Calculated properties

Formula & Symmetry & Case & Method & EA [eV] & observed \\
\hline
β-Ga2O3 & C2/m & (100) surface, 12.1 Å film & HSE06@PBE & 4.74 & electron affinity = 4 eV (single crystal, (100) face, photoemission spectroscopy) \\
TlI & - & (110) film, about 15 Å thick & WC & 3.95 & - \\
Al$_{2}$AsBi (11$\bar{2}$0) surface & P3m1 & 8.6 Å film & AM05 & 3.44 & - \\
SnSSe & P2$_{1}$/m & 2D slab, 1 layer & HSE03 & 5.11 & - \\
Al$_{4}$N$_{3}$F$_{3}$ (100) surface & C2 & 16.2 Å film & PBEsol & 3.15 & - \\
InCu$_{2}$LaO$_{4}$ (010) surface & C2/m & 9.1 Å film & LDA & 3.26 & - \\
cubic BaCl2 & Fm-3m & (111) surface, 12.5 Å film & r²SCAN & 1.34 & - \\
HfSi$_{2}$C$_{3}$ (110) surface & Cmc2$_{1}$ & 14.9 Å film & r²SCAN & 3.12 & - \\
ZnCdMgO$_{3}$ (11$\bar{2}$0) surface & P3m1 & 10.0 Å film & PBE & 4.44 & - \\
ZnCdSe$_{2}$ (11$\bar{2}$0) surface & R3m & 8.3 Å film & HSE06@PBE & 3.85 & - \\
CuGaOS & P3m1 & (11-20) surface, 3.5 Å film & PBEsol & 3.98 & - \\
keatite (SiO$_{2}$) & - & (001) facet, 9.1 Å film & PBEsol & 4.71 & SiO2 (amorphous): electron affinity = 0.9 eV (300 K, approximate) \\